{"compound": "beta-trilithium tantalate", "system": "uniaxial strain ∥ [100]: -3%, transverse dimensions constant", "method": "PBEsol", "remark": "doubtful", "hole effective mass (harmonic mean over directions) [m₀]": 1.770}
{"compound": "Ca8Ni3Pt", "space_group": "#6", "system": "ε_[001] = -0.8%, uniaxial", "method": "HSE06", "calculated E_gap [eV]": 0.00}
{"compound": "rock-salt YAs", "space_group": "Fm-3m", "method": "HSE06", "electronic density of states near the Fermi level (within about 0.2 eV) [states/eV per atom]": 0.062}
{"compound": "Sn2S3Se", "space_group": "#156", "method": "rev-vdW-DF2", "electron effective mass m* [m₀]": 0.33}
{"compound": "SrB6", "space_group": "Pm-3m", "method": "PET-OMat-S (machine-learned potential)", "bulk modulus B0 [GPa]": 149}
{"compound": "Co3AgPd2Sb6", "space_group": "#148", "method": "LDA (VWN)", "calculated E_gap [eV]": 0.00}
{"compound": "Pb5Se2S2Te", "space_group": "Immm", "method": "LDA", "calculated E_gap [eV]": 0.16}
{"compound": "Pb2HfSnO6", "space_group": "#123", "method": "DD-r2SCANH", "calculated Eg (direct) [eV]": 4.025}
{"compound": "Cd4Zn2S3Te3", "space_group": "Cm", "system": "+1% biaxial strain in the (001) plane", "method": "evGW0@r2SCAN", "calculated Eg (direct) [eV]": 1.248}
{"compound": "SbInO3", "space_group": "#62", "method": "PBEsol", "V/N [Å^3/atom]": 13.3}
{"compound": "Nb3GaC2", "space_group": "#194", "method": "HSE06", "electronic density of states near the Fermi level (within about 0.4 eV) [states/eV per atom]": 0.212}
{"compound": "TiPt2S5Se", "space_group": "#156", "system": "(0001)-plane biaxial strain: -1%", "method": "HSE06+D3(BJ)", "calculated E_gap [eV]": 0.46}
{"compound": "tetragonal dichromium boride", "system": "ε_[001] = +1%, uniaxial", "method": "r2SCAN", "V/N [Å^3/atom]": 9.2, "experimental value": "unstrained Cr2B (I4/mcm): volume 9.67 Å³/atom (diffraction)"}
{"compound": "Zr2Ti2MoC4", "space_group": "#8", "system": "(001)-plane biaxial strain: -1.5%", "method": "r2SCAN", "distance from carbon to the furthest atom in its first coordination sphere [Å]": 2.340, "lattice strain Δd/d0 of the (001) planes [%]": 0.728}
{"compound": "Ge2SnS3Se3", "space_group": "#156", "method": "r2SCAN+rVV10", "V/N [Å^3/atom]": 22.5}
{"compound": "tin(IV) oxide", "space_group": "#122", "method": "Hartree-Fock", "bulk modulus B0 [GPa]": 16, "experimental value": "SnO2 (rutile, P42/mnm): bulk modulus 218 GPa (K' fixed at 7)"}
{"compound": "Ag", "space_group": "Fm-3m", "method": "PBEsol", "electronic density of states near the Fermi level (within about 0.2 eV) [states/eV per atom]": 0.262, "avg. Fermi velocity vF [10⁵ m/s]": 14.18, "G_Hill [GPa]": 35.18, "VRH Young's modulus [GPa]": 96.07, "ν_VRH": 0.366, "longitudinal wave speed cL in a polycrystal [km s⁻¹]": 3.929, "experimental value": "shear modulus 30.3 GPa (fcc), Young's modulus 79 GPa (polycrystal, 291 K, worked, static or longitudinal vibrations), Poisson's ratio 0.367 (isotropic), longitudinal speed of sound 3650 m/s (298 K)"}
{"compound": "Na2AgBiS4", "space_group": "P-42c", "system": "P-4 order with 67% unlike pairs", "method": "r2SCAN", "V/N [Å^3/atom]": 27.5}
{"compound": "MoCrSb4", "space_group": "#8", "system": "ε_biax = +2.4% in the (001) plane, all other strains zero", "method": "r2SCAN", "average distance from each atom to its closest neighbor [Å]": 2.830, "minimum first-shell distance around Cr [Å]": 2.780, "distance from chromium to the furthest atom in its first coordination sphere [Å]": 3.096}
{"compound": "Sn3S2Se2Te2", "space_group": "#164", "system": "ordering with P3m1 symmetry, 17% of pairs unlike", "method": "PET-OMat-S (machine-learned potential)", "remark": "doubtful: it includes the strain energy of another functional's geometry", "E_rel (reference: P3m1 ordering, 33% unlike pairs) [meV per atom]": -0.605}
{"compound": "W2MoSe6", "space_group": "#187", "system": "(0001)-plane biaxial strain: -0.75%", "method": "rev-vdW-DF2", "V/N [Å^3/atom]": 20.9}
{"compound": "rhombohedral bismuth iron oxide", "system": "(11-20)-plane biaxial strain: +2%", "method": "HSE06", "calculated Eg (direct) [eV]": 3.656, "largest single-site spin moment (m_max) [μB]": 4.064, "total energy per atom referenced to zero strain [meV per atom]": 4.863, "average in-plane stress (tensile positive) [GPa]": 3.038, "experimental value": "unstrained BiFeO3 (perovskite, R3c): ordered moment 3.7 μB (for Fe, neutron diffraction)"}
{"compound": "NaLaZr2O6", "space_group": "#31", "method": "N12", "electron effective mass m* [m₀]": 1.34}
{"compound": "SrMoWS6", "space_group": "#12", "method": "r2SCAN", "formation energy from the elements [eV/atom]": -0.96}